Formula & Symmetry & Case & Theory & Remark & Result & experiment \\
\hline
BiAl3Te6 & P-1 & - & r2SCAN+rVV10 & - & mass density 5.16 g/cm3; energy above the lowest-energy combination of other phases 45 meV/atom; E$_{coh}$ 3.30 eV atom⁻¹ & - \\
alpha-Al2O3 & R-3c & - & diffusion Monte Carlo on cohesion (with LDA's fixed nodes) & - & DMC cohesive energy 6.48 eV atom⁻¹ & cohesive energy = 6.38 eV per atom (rhombohedral, atomization enthalpy at 298 K, thermochemical cycle) \\
Sc2IrO5 & P21/c & - & r2SCAN meta-GGA & - & formation energy per atom -2.65 eV atom⁻¹ & - \\
CuWF8 & P-1 & - & r2SCAN+rVV10 & - & net magnetization 0.00 μ_B/atom & - \\
ordered Mg$_{0.5}$Zn$_{0.5}$Se & Pmn2$_1$ & - & r2SCAN+rVV10 & - & bulk elastic modulus 58 GPa & - \\
SbAsS3 & P21/c & - & HSE06 hybrid DFT & - & calculated direct gap E$_g$^dir 2.86 eV; calculated fundamental gap including spin–orbit effects 2.70 eV & SbAsS3 (amorphous): optical gap = 1.93 eV (film, 298 K, indirect allowed Tauc fit, as-prepared, optical transmission) \\
BaSrZrO4 & P-421m & - & r2SCAN meta-GGA & - & formation energy per atom -3.39 eV atom⁻¹ & - \\
FeIr$_2$ & P$\bar{3}$m1 & - & r2SCAN meta-GGA & - & modulus of elasticity in shear 140 GPa; Young's modulus 361 GPa & - \\
Ba$_3$RuP$_3$ & P$\bar{1}$ & - & r2SCAN meta-GGA & - & formation energy per atom -1.12 eV atom⁻¹ & - \\
Al$_4$Ge$_3$ & Fd$\bar{3}$m & - & r2SCAN meta-GGA & - & net magnetization 0.00 μ_B/atom & - \\
Mg3Hf2Ta2O2N6H2 & R-3m & - & DFT (PBEsol) & - & mass density 8.92 g/cm3; energy above the lowest-energy combination of other phases 36 meV/atom & - \\
Y$_9$Fe$_4$Ni$_2$ & P$\bar{1}$ & double counting: fixed, bands: pbesol, kelvin: 600 & PBEsol+DMFT at 600 K with a fixed double counting & - & minimum of the magnetic-ion character at the VBM and at the CBM (DMFT, 0 if gapless or if the gap is set by a wide band) 0.00 % & - \\
CaVSi2O6 & C2/c & - & r2SCAN+U & - & modulus of elasticity in shear 65 GPa; Young's modulus 164 GPa & - \\
Ni$_3$SnO$_5$ & Pm & - & r2SCAN+U+rVV10 & - & net magnetization 0.00 μ_B/atom & - \\
Nb$_3$Mn$_{20}$C$_6$ & Fm$\bar{3}$m & - & r2SCAN meta-GGA & - & mass density 7.40 g/cm3; energy above the lowest-energy combination of other phases 214 meV/atom; E$_{coh}$ 4.43 eV atom⁻¹; total density of states (TDOS) at E$_F$ 0.38 per eV per atom & - \\
YNiO(PO$_4$) & P2$_1$/c & - & r2SCAN+U+rVV10 & - & site magnetic moment (max.) 1.71 μB; magnetic polarization J 0.00 T; energetic preference for ferromagnetism over the lowest-lying alternative ordering -1.2 meV per magnetic atom & - \\
RbNdTa2O6 & P1 & - & r2SCAN meta-GGA & - & mass density 7.68 g/cm3; energy above the lowest-energy combination of other phases 82 meV/atom; total density of states (TDOS) at E$_F$ 0.09 per eV per atom & - \\
Fe2CoRhAl4 & R-3m & - & DFT (PBEsol) & - & mass density 6.69 g/cm3; energy above the lowest-energy combination of other phases 20 meV/atom; total density of states (TDOS) at E$_F$ 0.74 per eV per atom & - \\
MnCo$_2$CuInSi & P4mm & - & r2SCAN meta-GGA & - & formation energy per atom -0.29 eV atom⁻¹ & - \\
K$_{15}$Zr$_8$ClO$_{24}$ & P1 & - & HSE06 hybrid DFT & - & volume 18.2 Å³ per atom & - \\
Nb$_2$FeCo & R$\bar{3}$m & - & r2SCAN meta-GGA & the magnetic order is undecided & net magnetization 0.03 μ_B/atom & - \\
MgSi$_5$ & P$\bar{3}$m1 & - & r2SCAN meta-GGA & - & mass density 2.31 g/cm3; energy above the lowest-energy combination of other phases 127 meV/atom; E$_{coh}$ 4.10 eV atom⁻¹; total density of states (TDOS) at E$_F$ 0.10 per eV per atom & - \\
CdZnS2 & Pmn21 & (100) surface & r2SCAN meta-GGA & - & surface formation energy 0.47 J/m^2 & - \\
Mn2IrPd3Zn3 & P-1 & - & r2SCAN meta-GGA & - & net magnetization 0.00 μ_B/atom & - \\
LuCuO$_3$ & P2$_1$/c & - & r2SCAN+U & - & formation energy per atom -2.26 eV atom⁻¹ & - \\
SrAgNbO$_4$ & Cc & - & r2SCAN meta-GGA & - & net magnetization 0.00 μ_B/atom & - \\
V$_2$Mn$_3$Ge & Immm & - & r2SCAN meta-GGA & - & formation energy per atom -0.27 eV atom⁻¹ & - \\
MnFeCoSi & F$\bar{4}$3m & - & r2SCAN meta-GGA & - & site magnetic moment (max.) 2.82 μB; magnetic polarization J 1.08 T; absolute value of the spin polarization at E$_F$ 98 %; energetic preference for ferromagnetism over the lowest-lying alternative ordering 59 meV per magnetic atom & ordered moment = 2.22 μB (polycrystal, for Mn, 295 K, XMCD sum rules), saturation moment per atom = 1.025 μB (5 K, SQUID magnetometry) \\
Ni2PdO4 & Cmmm & - & r2SCAN+U & - & largest altermagnetic splitting between spin-up and spin-down bands 0.57 eV; average altermagnetic spin splitting 0.094 eV; E(lowest non-altermagnetic order) − E(lowest altermagnetic order) 0.6 meV per magnetic atom & - \\
CrCoP & P$\bar{6}$2m & - & r2SCAN meta-GGA & - & volume 11.5 Å³ per atom & - \\
LaVMnB$_6$ & Imm2 & - & r2SCAN meta-GGA & - & volume 9.9 Å³ per atom & - \\
MgZn$_4$VO$_6$ & C2/m & - & r2SCAN+U & - & formation energy per atom -1.92 eV atom⁻¹ & - \\